{"formula": "La2ScFeO6", "sg": "#123", "case": "fixed La2ScAlO6 cell", "xc": "LDA", "total magnetic moment per atom [Bohr magnetons per atom]": 0.2}
{"formula": "SbAlSe2Te", "sg": "#160", "xc": "PBE+D3(BJ)", "remark": "doubtful: the gap is so narrow that the bands may be inverted", "conduction-band effective mass [m_0]": 0.23}
{"formula": "LiC", "sg": "#71", "case": "-0.75% (100) biaxial strain", "xc": "GLLB-SC", "directionally averaged hole effective mass (harmonic mean) [m_0]": 1.828}
{"formula": "demicheleite-(Br) (bismuth sulfobromide)", "sg": "#62", "case": "uniaxial strain ∥ [010]: +2.25%", "xc": "PBE0@PBE", "computed band gap [eV]": 3.1, "experimental value": "unstrained BiSBr (SbSI type, Pnma): band gap = 1.88 eV"}
{"formula": "Mn2SeTe", "sg": "P2/m", "case": "+3% uniaxial strain along [001], other dimensions held", "xc": "PBE", "remark": "doubtful: the gap is so narrow that the bands may be crossed or inverted", "computed band gap [eV]": 0.1, "experimental value": "Mn2SeTe (alloy, P63mc): band gap = 2.7 eV (film, UV-visible optical transmission)"}
{"formula": "SrCuSb", "sg": "#194", "xc": "r2SCAN", "enthalpy of formation [eV atom⁻¹]": -0.8}
{"formula": "La3TaO7", "sg": "#65", "case": "+1% biaxial strain in (001), no Poisson relaxation", "xc": "PBE", "computed band gap [eV]": 3.5, "experimental value": "unstrained La3TaO7 (orthorhombic weberite, Cmcm): band gap = 4.6 eV"}
{"formula": "zirconium germanate (ZrGeO4)", "sg": "#125", "xc": "PBEsol", "remark": "without LO-TO splitting", "highest-frequency Γ mode without LO–TO splitting [cm-1]": 799, "experimental value": "ZrGeO4 (I41/a): highest zone-centre phonon = 802 cm⁻¹ (powder, Raman spectroscopy)"}
{"formula": "RuCuAl2", "sg": "#67", "case": "uniaxial [100] strain of +2.4%, laterally clamped", "xc": "MACE-MPA-0 (machine-learned potential)", "strain-induced change in total energy [meV atom⁻¹]": 7.650, "σ_uniaxial (tensile > 0) [GPa]": 7.231}
{"formula": "barium manganese arsenide (BaMn2As2)", "sg": "#139", "case": "-0.5% (001) biaxial strain", "xc": "CHGNet 0.3.0 (machine-learned potential)", "mean atomic volume [Å^3/atom]": 22}
{"formula": "CsBa2PI2", "sg": "#187", "case": "[0001]–[11-20] shear strain: +1.12%", "xc": "PBE+D3", "remark": "doubtful", "directionally averaged hole effective mass (harmonic mean) [m_0]": 5.563}
{"formula": "cubic ZrO2", "sg": "Fm-3m", "case": "at 2.5 GPa", "xc": "mBJ", "conduction-band effective mass [m_0]": 1.05}
{"formula": "Zr2TiPtSi4", "sg": "Pm", "case": "-3% biaxial strain in the (001) plane", "xc": "optB88-vdW", "computed band gap [eV]": 0.0}
{"formula": "lithium metathioborate (LiBS2)", "sg": "#160", "case": "under an applied pressure of 2 GPa", "xc": "PW91", "directionally averaged hole effective mass (harmonic mean) [m_0]": 0.791}
{"formula": "CaZn3O4", "sg": "#160", "xc": "PBEsol", "enthalpy of formation [eV atom⁻¹]": -1.8}
{"formula": "Au5CuSn6", "sg": "#164", "case": "-0.8% (0001) biaxial strain", "xc": "SevenNet-l3i5 (machine-learned potential)", "strain-induced change in total energy [meV atom⁻¹]": 0.660, "average in-plane normal stress (+ tensile, − compressive) [GPa]": -0.564}